MgZnSi2N4 in Pc, -1.2% [010] uniaxial strain | GGA-PBEsol | volume 10.4 Å³/atom
thallium indium gallium selenide (Tl2InGaSe4) in I-42m, +4.5% [001] uniaxial strain | GGA-PBE | volume 29.5 Å³/atom
Sb2S3 in Pnma, +1.5% [010] uniaxial strain | r2SCAN+D3(BJ) | volume 24.7 Å³/atom; vs experiment: unstrained Sb2S3 (Pnma): volume 24.22 Å³/atom (128 K, diffraction)
RuCoNiPdSi8 in R3m | r2SCAN+rVV10 | volume 13.9 Å³/atom
gadolinium copper oxide (Gd2CuO4) in I4/mmm, -0.5% [110] uniaxial strain | GGA-PBEsol | volume 12.5 Å³/atom; vs experiment: unstrained Gd2CuO4 (I4/mmm): volume 12.85 Å³/atom (diffraction)
wolframite-type ScTaO4 in P2/c, +3% uniaxial strain along [001] | r2SCAN meta-GGA | volume 11.9 Å³/atom
RuSi2 in Fm-3m | r2SCAN+rVV10 | volume 14.9 Å³/atom
PtAg4 intermetallic in Im-3m | PET-OMat-S (machine-learned potential) | volume 22.9 Å³/atom
Cd3SeTe2 in Imm2 | MACE-MPA-0 (machine-learned potential) | volume 34.4 Å³/atom
PdSn in Pnma | r2SCAN meta-GGA | volume 19.5 Å³/atom; vs experiment: volume 18.74 Å³/atom (diffraction)
vanadium chloride (VCl2) in C2/m | PBE+D3(BJ) | volume 20.2 Å³/atom
AuBiSSe in R3m, at 3 GPa | GGA-PBEsol | volume 27.8 Å³/atom
PbZnSSe in P4/mmm, at 2 GPa | r2SCAN meta-GGA | volume 22.4 Å³/atom
lead zirconium titanium oxide (Pb2ZrTiO6) in Pmm2, -1% isotropic strain within the (100) plane | MACE-MPA-0 (machine-learned potential) (remark: doubtful: it relaxed to a cell whose proportions differ from the given one's by over 8%) | volume 14.6 Å³/atom
ordered InSb0.8As0.2 in R3m | PET-OMat-S (machine-learned potential) | volume 35.2 Å³/atom
ordered AlP0.5As0.5 in P-4m2 | GFN1-xTB (tight binding) | volume 21.4 Å³/atom
lead mercury sulfide (PbHgS2) in P3m1 | DFT-LDA | volume 28.5 Å³/atom
magnesium iron oxide (MgFeO2) in P4/mmm | MACE-MPA-0 (machine-learned potential) | volume 11.2 Å³/atom
In2GaAlSbAs3 in Cm, -4.5% [100] uniaxial strain | GGA-PBEsol | volume 26.3 Å³/atom
lutetium gallium oxide (LuGaO3) in P63/mmc, +0.5% isotropic strain within the (0001) plane | PBEsol+D3(BJ) | volume 11.8 Å³/atom
titanium niobium germanide (TiNbGe2) in Cmmm | GGA-PBEsol | volume 16.0 Å³/atom
PdCoSi4 in P4/mmm, +2.25% biaxial strain in the (001) plane | GGA-PBEsol | volume 14.2 Å³/atom
tantalum niobium oxide (TaNbO5) in P2/m, -2.4% isotropic strain within the (001) plane | PET-MAD-S 1.6 (machine-learned potential) | volume 17.1 Å³/atom
barium strontium titanium oxide (BaSrTi2O6) in P4mm, -1.5% isotropic strain within the (001) plane | rSCAN | volume 12.3 Å³/atom